PBE+D3 run on defect chalcopyrite zinc thiogallate finished: atomic volume = 21 A^3/atom
rVV10 run on LuCo3 (space group R-3m, No. 166) finished: atomic volume = 14 A^3/atom
r2SCANh run on geikielite (magnesium titanate) finished: atomic volume = 10 A^3/atom; vs observed: volume = 10.25 Å³/atom (diffraction)
GGA-PBE run on L12 Zr3Al finished: atomic volume = 21 A^3/atom; vs observed: volume = 21.18 Å³/atom (diffraction)
r2SCAN meta-GGA run on Rb3Nb2AsSe11 (space group Cc) finished: atomic volume = 31 A^3/atom; vs observed: volume = 29.12 Å³/atom (diffraction)
GGA-PBE run on CsInCl3 (space group I4/m, No. 87) (remark: it relaxed far from the starting structure) finished: atomic volume = 34 A^3/atom
HSEsol run on Li2MoO3(TeO3) (space group P21/c, No. 14) finished: atomic volume = 12 A^3/atom; vs observed: volume = 12.17 Å³/atom (293 K, diffraction)
B3LYP run on Co3O4 (space group Fd-3m) finished: atomic volume = 10 A^3/atom; vs observed: volume = 9.37 Å³/atom (diffraction)
r2SCAN meta-GGA run on NaH (space group Fm-3m) finished: atomic volume = 14 A^3/atom; vs observed: volume = 14.53 Å³/atom (diffraction)
DFT-LDA run on bismuthinite (Bi2S3) (space group Pnma) finished: atomic volume = 24 A^3/atom; vs observed: volume = 25.36 Å³/atom (diffraction)
GGA-PBEsol run on monoclinic NaSbS2 (space group C2/c) finished: atomic volume = 23 A^3/atom; vs observed: NaSbS2 (P-1): volume = 23.95 Å³/atom (diffraction)
GGA-PBEsol run on Gd3Ga5O12 (space group Ia-3d) finished: atomic volume = 12 A^3/atom; vs observed: volume = 11.87 Å³/atom (diffraction)
rVV10 run on Ag3PO4 (silver phosphate) (space group P-43n, No. 218) finished: atomic volume = 14 A^3/atom; vs observed: volume = 13.68 Å³/atom (diffraction)
HSEsol run on zircon-type thulium phosphate finished: atomic volume = 11 A^3/atom; vs observed: volume = 11.62 Å³/atom (diffraction)
DFT-LDA run on spinel CuV2S4 finished: atomic volume = 15 A^3/atom
GGA-PBEsol run on Ni2HfGa (space group Fm-3m, No. 225) finished: atomic volume = 14 A^3/atom; vs observed: volume = 13.81 Å³/atom (diffraction)
AM05 run on C15 HfV2 (space group Fd-3m, No. 227) finished: atomic volume = 16 A^3/atom; vs observed: volume = 16.97 Å³/atom (diffraction)
vdW-DF2 run on hcp gadolinium finished: atomic volume = 35 A^3/atom; vs observed: volume = 33.05 Å³/atom (106 K, diffraction)
r2SCAN0 run on YPtSb (yttrium platinum antimonide) (space group F-43m, No. 216) finished: atomic volume = 23 A^3/atom; vs observed: volume = 23.05 Å³/atom (diffraction)
HSE06+D3 run on Ag7AsS6 (space group P213) finished: atomic volume = 20 A^3/atom; vs observed: volume = 20.52 Å³/atom (diffraction)
DFT-LDA run on rock-salt SrSe (space group Fm-3m) finished: atomic volume = 29 A^3/atom; vs observed: volume = 30.23 Å³/atom (diffraction)
vdW-DF-cx run on CsSnI3 (cesium tin iodide) (space group Pnma, No. 62) (remark: it relaxed far from the starting structure) finished: atomic volume = 45 A^3/atom; vs observed: volume = 43.59 Å³/atom (300 K, diffraction)
r2SCAN+rVV10 run on Na2Ta4O11 (space group R-3c) finished: atomic volume = 12 A^3/atom; vs observed: volume = 11.99 Å³/atom (diffraction)
vdW-DF3-opt2 run on KTP-type rubidium titanyl phosphate finished: atomic volume = 14 A^3/atom; vs observed: volume = 14.00 Å³/atom (diffraction)
PBE+U run on zircon-type erbium orthovanadate finished: atomic volume = 13 A^3/atom; vs observed: volume = 13.17 Å³/atom (diffraction)
r2SCAN+D4 run on alpha-Bi2O2(SeO3) (space group Aem2) finished: atomic volume = 16 A^3/atom; vs observed: volume = 15.91 Å³/atom (293 K, diffraction)
GGA-PBEsol run on Cr2O3 (space group R-3c) finished: atomic volume = 9 A^3/atom; vs observed: volume = 9.64 Å³/atom (diffraction)
SCAN run on 1T-zirconium diselenide (space group P-3m1, No. 164) finished: atomic volume = 27 A^3/atom
vdW-DF2 run on TlCuSe2 (space group I-42d, No. 122) finished: atomic volume = 30 A^3/atom; vs observed: volume = 24.81 Å³/atom (diffraction)
PBE+D3 run on langbeinite thallium cadmium sulfate (remark: D3 may have made this false) finished: atomic volume = 15 A^3/atom; vs observed: volume = 14.69 Å³/atom (diffraction)
BEEF-vdW run on chalcopyrite silver aluminum sulfide (space group I-42d, No. 122) finished: atomic volume = 22 A^3/atom; vs observed: volume = 20.80 Å³/atom (diffraction)
revPBE run on LiCuVO4 (lithium copper vanadate) (space group Imma, No. 74) (remark: it relaxed far from the starting structure) finished: atomic volume = 13 A^3/atom; vs observed: volume = 10.29 Å³/atom (diffraction)